Q: What does HSE06 give for orthorhombic LiSiB (space group Pnma, #62)?
A: The calculated smallest direct band-gap energy Eg,dir is 1.43 eV.

Q: What does HSE06 give for Al2WO6 (space group P42/mnm)?
A: The calculated smallest direct band-gap energy Eg,dir is 3.05 eV.

Q: What does HSE06 give for triclinic Cs2LiAlAsP (space group P-1, #2)?
A: The calculated smallest direct band-gap energy Eg,dir is 2.32 eV and the calculated band gap with SOC is 2.26 eV.

Task: estimate the r²SCAN+rVV10 result for NiGa2Se4 (space group P-3m1).
Answer: calculated smallest direct band-gap energy Eg,dir 1.09 eV

Q: What does HSE06 give for monoclinic Li2Sr2ScAlN4 (space group P21, #4)?
A: The calculated smallest direct band-gap energy Eg,dir is 3.42 eV and the calculated band gap with SOC is 3.23 eV.

Task: estimate the HSE06 result for triclinic KTl3Cr2V2Cl10F2 (space group P1, #1).
Answer: calculated smallest direct band-gap energy Eg,dir 2.59 eV and calculated band gap with SOC 2.56 eV

Task: estimate the r²SCAN+U result for monoclinic Li4Ni(PO4)2 (space group P21/c, #14).
Answer: calculated smallest direct band-gap energy Eg,dir 3.88 eV

Experiment gives Zn0.75Mg0.25S (alloy, P63mc) a band gap of 3.95 eV (film, 300 K, optical transmission).
Task: estimate the HSE06 result for MgZn3S4 (space group P-43m).
Answer: calculated smallest direct band-gap energy Eg,dir 3.58 eV